Computed values

We ran PBE0 on ScYO3 in P63/mmc and found that its calculated band gap Eg is 5.6 eV. Experimentally, ScYO3 (phase not stated) has a band gap of 5.8 eV (film, co-sputtered on Ge).
We ran DFT (r2SCAN) on C5Si3 in P3m1 and found that its calculated band gap Eg is 0.0 eV.
When ordered In0.25Ga0.75N in #156 (-2.4% [0001] uniaxial strain, lateral dimensions fixed) is calculated with HSE06@PBE, the calculated band gap Eg is 1.6 eV. When In0.25Ga0.75N (alloy, wurtzite, P63mc) is measured, the band gap is 2.71 eV (film, spectroscopic ellipsometry).
When L12 Au3Cu (uniaxial [001] strain of +2%) is calculated with DFT (r2SCAN), the calculated band gap Eg is 0.0 eV. As measured, unstrained Au3Cu (ordered L1_2, Pm-3m) has a band gap of 0 eV (metallic, no gap).
When δ3-MoN (uniaxial [0001] strain of -4.5%) is calculated with DFT-PBEsol, the calculated band gap Eg is 0.0 eV. When unstrained MoN (hexagonal, ordered, P63mc) is measured, the band gap is 0 eV (a metal, no gap).
When GaAlAsSb in #160 ((0001) biaxial strain, ε = +0.8%) is calculated with HSE06@PBE, the calculated band gap Eg is 0.8 eV.
We ran DFT-PBE on indium lead phosphide (In2PbP2) in #63 (uniaxial [100] strain of +0.8%) and found that its calculated band gap Eg is 0.0 eV.
When PtCo3GeSi3 in Pm is calculated with DFT-PBEsol, the calculated band gap Eg is 0.0 eV.
We ran revPBE+D3(BJ) on wurtzite AlSb in #186 (uniaxial [0001] strain of -2.25%) and found that its calculated band gap Eg is 0.9 eV. Measurements on unstrained AlSb (zincblende, F-43m) find a band gap of 1.58 eV (300 K).
We ran DFT-PBE on chromium iron ruthenium nitride (Cr2FeRuN) in #123 (under 4.5 GPa pressure) and found that its calculated band gap Eg is 0.0 eV.
When chalcopyrite MgSiP2 in I-42d (-1.5% biaxial strain in the (001) plane) is calculated with HSE06@PBE, the calculated band gap Eg is 2.2 eV. In the lab, unstrained MgSiP2 (chalcopyrite, I-42d) shows a band gap of 2.34 eV (UV-vis-NIR transmittance).
We ran DFT-PBE on PtCoOSe in #160 (uniaxial [11-20] strain of -1.5%) and found that its calculated band gap Eg is 0.0 eV.